Computed values

crystal	space group	method	remark	result	experiment
Na2BaH4	Cmcm	r2SCAN+rVV10	-	electron density-of-states effective mass 1.3 m_0; conduction band effective density of states N_c at room temperature 3.6e+19 cm⁻³; energy distance from the lowest conduction band to the next 0.00 eV; hole effective mass 2.1 m_0; density of states effective mass of holes 4.5 m_0; effective density of states for holes at room temperature 2.4e+20 cm⁻³	-
Zr2CoCuGe2	P3m1	DFT-r2SCAN	-	R at λ = 450 nm 49 %; R at λ = 550 nm 53 %; R at λ = 633 nm 53 %; R at λ = 650 nm 53 %	-
La2Pd4CuAl3	P-4m2	DFT-r2SCAN	-	unscreened Drude plasma frequency ħω_p 4.53 eV; smallest principal value of unscreened ħω_p 3.14 eV; lowest plasmon excitation energy 11.86 eV; plasmonic quality factor −ε_1/ε_2 at 633 nm 0.64; solar-weighted absorptance of an optically thick sample 34 %; VLT (10 nm film) 36 %	-
MnNiRuGe	F-43m	DFT-r2SCAN	metallic, and in good metals electrons carry most of the heat	K/G 2.59; compressional wave velocity 5.78 km/s; sound velocity v_T (shear mode) 2.92 km/s; average elastic wave velocity v_m 3.27 km/s; Debye temperature 415 K; amorphous limit of the lattice thermal conductivity 1.2 W m-1 K-1	-
Mn2CrSe4	P1	DFT-r2SCAN	-	Mn–Se nearest-neighbor distance 2.44 angstrom; Cr–Se nearest-neighbor distance 2.46 angstrom	-
GeTa2O6	Cc	DFT-r2SCAN	-	m_e* at 4° from the ab-plane normal 1.5 m_0; electron effective mass along b 2.5 m_0; electron effective mass at 4° from the a axis 7.2 m_0	-
TaRh2Cu	P4/mmm	DFT-r2SCAN	-	mean Bader atomic volume of tantalum 12.5 Å3; mean Bader atomic volume of rhodium 16.1 Å3; mean Bader atomic volume of copper 11.3 Å3	-
ZnMnAs2O7	P21/c	r2SCAN+U	-	average Zn Bader charge 1.46 e; average Mn Bader charge 1.61 e; average As Bader charge 2.87 e; average O Bader charge -1.26 e	-
inverse Heusler Fe2CoAl	-	DFT-r2SCAN	-	C11 194 GPa; C12 153 GPa; C44 128 GPa	-
Sb2TeSe2	R3m	r2SCAN+rVV10	-	in-plane (ab) hole effective mass 0.35 m_0; hole effective mass along c 0.35 m_0	-
SrCd(SeO3)2	P21/c	DFT-r2SCAN	-	energy above the ground-state hull 0.0 meV atom⁻¹; cohesive energy of the solid 4.08 eV atom⁻¹; density 4.59 g cm⁻³	-
La8IrPt3Te4	R-3m	r2SCAN+rVV10	-	formation energy from the elements -1.46 eV atom⁻¹	-
BaMnMo2O8	R-3	DFT-HSE06	-	max. abs. magnetic moment per Mn atom (within atomic spheres) 4.25 μ_B	-
L12 TbTl3	-	DFT-r2SCAN	-	mean atomic volume 26.4 Å3/atom	volume 25.61 Å³/atom (diffraction)
Hf2MnFe	Fm-3m	DFT-r2SCAN	-	shear modulus μ 39.1 GPa; Young's modulus 103 GPa; transverse contraction ratio 0.32; density 11.3 g cm⁻³; hydrostatic bulk modulus 92.9 GPa; A^U 0.26	-
AgPd2AuF8	P-1	r2SCAN+rVV10	-	C24 -3.1 GPa; C25 -9.4 GPa; C26 -4.1 GPa; C34 2.5 GPa; C35 -20.1 GPa; C36 1.9 GPa	-
VNi2PdPt	P21/m	DFT-r2SCAN	-	ω_p 2.87 eV; rms Fermi velocity ⟨v_F²⟩^(1/2) 2.45 ×10⁵ m/s; electrical resistivity times electron MFP 16.5 ×10⁻¹⁶ Ω m²; minimum plasma energy ħω_p 2.14 eV; max. plasma freq. 3.22 eV; product of resistivity and electron mean free path along the most favourable axis 13.5 ×10⁻¹⁶ Ω m²	-
Ta4SiSb2	I4/mcm	DFT-r2SCAN	-	Re ε_r at 633 nm wavelength 7.0; imaginary part of the relative permittivity at 633 nm 25	-
LaNiPO	P4/nmm	DFT-r2SCAN	-	lightness (L*) 59; CIELAB a* 3; CIELAB yellow-blue coordinate b* -2; CIELAB chroma C* 4	-
ZrNb2B4	Immm	DFT-r2SCAN	-	C11 555 GPa; C12 152 GPa; C13 94.9 GPa; C22 472 GPa; C23 139 GPa; C33 558 GPa	-
RbMnScSe3	Cmcm	r2SCAN+SOC	-	magnetocrystalline anisotropy energy per unit volume 0.15 MJ/m³; MAE 0.15 meV per magnetic atom	-
BiInV2O8	P-3m1	DFT-HSE06	-	calculated bandgap 4.09 eV	-
RbNdF4	Pnma	DFT-HSE06	4f levels left out	calculated smallest direct gap 9.25 eV	-
Ca6Ag5Bi	Immm	DFT-r2SCAN	-	bulk modulus B 40 GPa	-
Sc3Pd2In3	P-62m	DFT-r2SCAN	-	Im ε_inter at ħω = 0.5 eV 54; Im ε_inter at ħω = 0.75 eV 40; Im ε_inter at ħω = 1 eV 44; Im ε_inter at ħω = 1.25 eV 33; Im ε_inter at ħω = 1.5 eV 28; Im ε_inter at ħω = 2 eV 17	-
Y6Se3S2	R-3m	r2SCAN+rVV10	-	R at λ = 450 nm 24 %; R at λ = 550 nm 53 %; R at λ = 633 nm 66 %; R at λ = 650 nm 66 %	-
ordered LaCuSn0.5Si0.5	P-6m2	DFT-r2SCAN	-	mean Bader atomic volume of lanthanum 23.1 Å3; mean Bader atomic volume of copper 18.8 Å3; mean Bader atomic volume of tin 30.3 Å3; mean Bader atomic volume of silicon 26.6 Å3	-
Ba3Zn2Sn3	Cmcm	DFT-r2SCAN	-	solar-weighted absorptance of an optically thick sample 47 %; VLT (10 nm film) 18 %; hyperbolic window width 0.00 eV; average interband ε₂ between 800 and 2500 nm 17	-
KNaAuSb	Amm2	r2SCAN+SOC	-	spin-splitting energy ΔE (VB) 0.00 meV; valence-band linear Rashba/Dresselhaus spin-splitting coefficient 0.06 eV Å; conduction band spin-splitting energy 20 meV; CB spin-splitting coefficient α 0.92 eV Å	-
Y3AuSe2	Immm	r2SCAN+rVV10	-	bulk modulus B 77 GPa	-
YFeBN	P4/nmm	DFT-r2SCAN	-	C11 258 GPa; C12 175 GPa; C13 80.7 GPa; C33 334 GPa; C44 111 GPa; C66 166 GPa	-
CaLa2HfO6	P21/c	DFT-r2SCAN	-	electron effective mass along b 2.1 m_0; m_e* at 12° from the ab-plane normal 2.6 m_0; electron effective mass at 12° from the a axis 8.2 m_0	-